First-principles data

formula  symmetry  method  result  measured
FeNbTe3  #11  r²SCAN+rVV10  total magnetic moment per atom 0.00 μB/atom  -
Nb6IrPt  Pm-3  r2SCAN  total magnetic moment per atom 0.00 μB/atom  -
CoFeSe4  P21/c  r2SCAN  largest atomic magnetic moment 1.18 μB; magnetization 0.12 T; magnitude of the spin polarisation P at the Fermi energy 96 %; lowest energy among non-FM spin configurations, referenced to FM 23 meV per magnetic atom  -
FeVO3(OH)  #9  r²SCAN+U  cell volume per atom 9.1 Å^3/atom  -
LiBaLaWO6  C2/c  HSE06  total magnetic moment per atom 0.00 μB/atom  -
GdAg4Ge2  #65  r2SCAN  density 9.10 g cm⁻³; formation energy with respect to competing phases 36 meV per atom; cohesive energy of the solid 3.58 eV/atom; DOS at EF 0.31 per eV per atom  -
MnO  #31  r²SCAN+U  heat of formation -1.92 eV/atom  MnO (Fm-3m): formation enthalpy -1.996 eV/atom (powder, tabulated thermochemical value)
LiBa2B5O10  #11  r2SCAN  cell volume per atom 11.7 Å^3/atom  -
LiNiF3  #1  r²SCAN+rVV10  heat of formation -2.61 eV/atom  -
Al2SbAsTe6  #6  r²SCAN+D3  heat of formation -0.24 eV/atom  -
KH4Cl5  I41md  HSE06  computed VBM–CBM gap 6.82 eV  -
ThRhGe  #187  r2SCAN  cell volume per atom 21.1 Å^3/atom  -